rhodochrosite (MnCO3) (R-3c) was studied in r2SCAN+D4, Reuss's bound, as under hydrostatic pressure, where its B$_0$ equals 107 GPa. In the lab, it shows a bulk modulus of 108 GPa (compression equation of state).

Within DFT-HSE06, pyrite-type RuSe$_2$ is found to have a computed minimum vertical gap between the valence and conduction bands of 1.65 eV.

Within PBE0, AlO(OH) (Pmn2$_1$, orthorhombic) is found to have a computed band gap E$_g$ of 8.6 eV.

CsSnI3 (Pnma) was studied in r2SCAN+D3 (remark: it relaxed far from the starting structure), where its E$_{form}$ equals -1.1 eV per atom.

Within r2SCAN+D4, Ta$_4$AlC$_3$ MAX phase is found to have an average volume per atom of 13 Å^3/atom. When Ta4AlC3 (P63/mmc) is measured, the volume is 12.64 Å³/atom (293 K, diffraction).

Within DFT-HSE06, B1 PbTe is found to have an average volume per atom of 35 Å^3/atom. Experimentally, it has a volume of 33.60 Å³/atom (diffraction).

beta-brass (CuZn) (Pm-3m) was studied in r2SCAN+D3, where its C33 equals 158 GPa, its C44 equals 107 GPa and its C66 equals 107 GPa. Experiment gives it a C44 of 82.2 GPa (beta-brass, single crystal, 298 K, ultrasonic pulsing).

K$_2$AgVS$_4$ (Fddd, orthorhombic) (structure from r2SCAN with the rVV10 vdW correction) was studied in an optimally tuned hybrid with spin-orbit coupling, where its computed band gap E$_g$ equals 2.9 eV.

cubic BaZrO3 (Pm-3m) (on the r2SCAN structure) was studied in evGW0, where its computed band gap E$_g$ equals 5.4 eV. In the lab, it shows a band gap of 5.3 eV (cubic perovskite).

chalcopyrite CdGeAs$_2$ (I-42d, tetragonal) was studied in DFT-PBE, where its average volume per atom equals 26 Å^3/atom.

SrMgF$_4$ (P2$_1$, monoclinic) was studied in r2SCAN0, where its average volume per atom equals 13 Å^3/atom. When SrMgF4 (P21) is measured, the volume is 13.31 Å³/atom (298 K, diffraction).

NiTa2O6 (P42/mnm) was studied in vdW-DF2, where its average volume per atom equals 12 Å^3/atom. As measured, it has a volume of 11.33 Å³/atom (diffraction).

Within AM05, Tl$_2$CeP$_2$S$_7$ (P2$_1$/c, monoclinic) (remark: it relaxed far from the starting structure) is found to have a spin moment of cerium of 0.92 μ_B.

Within mTASK, ZrSeS (P3m1, trigonal) (structure from r2SCAN with the rVV10 vdW correction) is found to have a computed band gap E$_g$ of 1.5 eV. Experimentally, ZrSeS (P-3m1) has a band gap of 1.46 eV (single crystal, n-type, approximate).

Dy2O3 (Ia-3) was studied in PBE+D3, where its E$_{form}$ equals -3.6 eV per atom. As measured, it has a formation enthalpy of -1863.1 kJ/mol, or -3.8619 eV/atom (298 K).

Within BEEF-vdW, B2 ScIr (Pm-3m) is found to have an E$_{form}$ of -1.0 eV per atom. Experimentally, ScIr (Pm-3m) has a formation enthalpy of -180 kJ/mol (give or take 0.031, by direct synthesis calorimetry).

BaEr$_2$ZnO$_5$ (Pnma, orthorhombic) was studied in B3LYP, where its static relative permittivity equals 21. As measured, it has a static permittivity of 16.3 (ceramic, at 9.9 GHz).

Within MS2, orthorhombic SnSe (Pnma, orthorhombic) is found to have a unit cell dimension a of 11.587 Å, a cell parameter along the b axis of 4.206 Å and a lattice parameter c of 4.413 Å. In experiments on it, a = 4.19, b = 4.46, c = 11.57 Å (orthorhombic layered, on the paper's own axes).

Within vdW-DF2, C40 VSi$_2$ (P6$_4$22, hexagonal) is found to have an average volume per atom of 13 Å^3/atom. When it is measured, the volume is 12.82 Å³/atom (diffraction).

Ba$_4$Ag$_3$Ge$_{20}$ (Pm-3n, cubic) was studied in LAK, where its E$_{form}$ equals -0.2 eV per atom.

Within G₀W₀@r2SCAN, CsCl-type CsI (Pm-3m, cubic) (structure from r2SCAN with the rVV10 vdW correction) is found to have a computed minimum vertical gap between the valence and conduction bands of 6.42 eV. When it is measured, the band gap is 6.2 eV.

YAu2 (I4/mmm) was studied in PET-OMATPES (a learned potential that was trained on r2SCAN), at its own relaxed structure and not DFT's, where its average volume per atom equals 21 Å^3/atom.

Within DFT-HSE06, TeCl$_4$ (C2/c, monoclinic) (remark: it relaxed far from the starting structure) is found to have a computed band gap E$_g$ of 4.1 eV.

Within vdW-DF2, CaC2-type KO$_2$ is found to have a spin moment of oxygen of 0.33 μ_B.